Formula; Symmetry; Functional; Remark; Result; experimental value
BaPtS (barium platinum sulfide); P213; r2SCAN; -; "mass per unit volume 8.45 g/cm^3; formation energy with respect to competing phases 358 meV/atom; cohesive energy 4.80 eV per atom"; -
LiCdPS4; I-4; r2SCAN+rVV10; -; net magnetization 0.00 μB/atom; -
Cu2CoI4 (copper cobalt iodide); I-42m; r2SCAN+U+rVV10; -; net magnetization 0.00 μB/atom; -
LuYO2I2; P4mm; HSE06; -; calculated bandgap energy 4.26 eV; -
Cr-Fe-Ni compound CrFe2Ni; P4/mmm; r2SCAN; -; "mass per unit volume 7.92 g/cm^3; formation energy with respect to competing phases 78 meV/atom; cohesive energy 4.35 eV per atom; N(EF) 0.36 per eV per atom"; -
Na3Nb4O8; P-6m2; r2SCAN; -; "mass per unit volume 5.37 g/cm^3; cohesive energy 5.97 eV per atom; N(EF) 0.12 per eV per atom"; -
Li2MnF4 (lithium manganese fluoride); P21/c; r2SCAN+U; -; net magnetization 0.00 μB/atom; -
CdSbO2Cl; Pbcm; r2SCAN; -; "mass per unit volume 5.72 g/cm^3; formation energy with respect to competing phases 16 meV/atom; cohesive energy 3.48 eV per atom"; -
LiRhTiO4 (lithium rhodium titanium oxide); Imma; r2SCAN; -; "mass per unit volume 4.98 g/cm^3; formation energy with respect to competing phases -3 meV/atom; cohesive energy 5.56 eV per atom"; LiRhTiO4 (spinel, Fd-3m): density = 4.94 g/cm³ (X-ray)
ordered Cs0.2Li0.8F; C2/m; PBE; -; net magnetization 0.00 μB/atom; -
SiICl2; C2/m; HSE06; -; calculated minimum vertical gap between the valence and conduction bands 4.78 eV; -
A-type Nd2O3; -; r2SCAN+rVV10; -; bulk modulus B0 139 GPa; bulk modulus = 142 GPa (XRD under pressure)
normal spinel CoGa2O4; -; r2SCAN+U; -; "mass per unit volume 5.98 g/cm^3; formation energy with respect to competing phases -50 meV/atom"; -
CoMn2TcO6 (cobalt manganese technetium oxide); P21/c; r2SCAN+U; -; V/N 10.6 Å³ per atom; -
Ta5MoTe4 (tantalum molybdenum telluride); C2/m; the learned potential PET-MAD, at its own relaxed structure and not DFT's; -; "MLIP-relaxed volume 23.09 Å³ per atom; formation energy ΔEf with structures relaxed and evaluated by a machine-learned interatomic potential -0.272 eV per atom; machine-learned force field energy above the hull of competing phases at MLFF-optimised geometries 65 meV/atom"; -
Mg2MnPBr3; P3m1; r2SCAN+rVV10; -; formation energy with respect to competing phases 20 meV/atom; -
Pd3S4Cl2; C2/m; r2SCAN; -; calculated bandgap energy 0.72 eV; -
KLa2CuS6 (potassium lanthanum copper sulfide); C2/c; r2SCAN+rVV10; -; V/N 24.4 Å³ per atom; -
LaRhTe (lanthanum rhodium telluride); P3m1; r2SCAN; -; "mass per unit volume 8.15 g/cm^3; formation energy with respect to competing phases 25 meV/atom; cohesive energy 5.15 eV per atom; N(EF) 0.077 per eV per atom"; -
C49 ZrSi2; -; r2SCAN; -; bulk modulus B0 130 GPa; -
LaPt2Si2; I4/mmm; r2SCAN; -; "mass per unit volume 10.60 g/cm^3; cohesive energy 6.01 eV per atom; N(EF) 0.556 per eV per atom"; -
RbAu3Te2 (rubidium gold telluride); P-3m1; r2SCAN+rVV10; -; E_form -0.34 eV per atom; -
Ca2Eu2Bi2O (calcium europium bismuth oxide); I4/mmm; r2SCAN+rVV10; the magnetic order is undecided; net magnetization 2.00 μB/atom; -
BS; R-3m; r2SCAN+rVV10; -; "mass per unit volume 2.58 g/cm^3; formation energy with respect to competing phases 10 meV/atom; cohesive energy 5.17 eV per atom"; -
TlOF; P63mc; optB86b-vdW; -; "mass per unit volume 8.93 g/cm^3; formation energy with respect to competing phases 104 meV/atom"; TlOF (cubic, I213): density = 9.9 g/cm³
TlPaSe3 (thallium protactinium selenide); P63mc; r2SCAN+rVV10; -; net magnetization 0.00 μB/atom; -
CaEu3Cl4F4; P4mm; r2SCAN; the magnetic order is undecided; "maximum local magnetic moment 6.77 μB; saturation magnetic polarisation Js 1.08 T; magnetic energy difference ΔE = E_other − EFM (lowest-energy other order) 0.0 meV per magnetic atom"; -
ilmenite AgSbO3; R-3; DD-r2SCANH with spin-orbit coupling; -; calculated bandgap energy 2.63 eV; band gap = 2.5 eV (ilmenite, ceramic, 300 K, spectroscopic ellipsometry)
eitelite Na2Mg(CO3)2; -; DD-RSH-CAM; -; calculated bandgap difference (lowest direct − fundamental, DD-RSH-CAM) 0.10 eV; -
SiHS; I41; HSE06; -; calculated minimum vertical gap between the valence and conduction bands 4.38 eV; -
RbLuW2O8; Pccm; r2SCANh; -; V/N 15.0 Å³ per atom; -
Cs2AgNbSe4 (cesium silver niobium selenide); Fddd; PBE; -; "mass per unit volume 4.38 g/cm^3; formation energy with respect to competing phases 14 meV/atom; cohesive energy 3.65 eV per atom"; -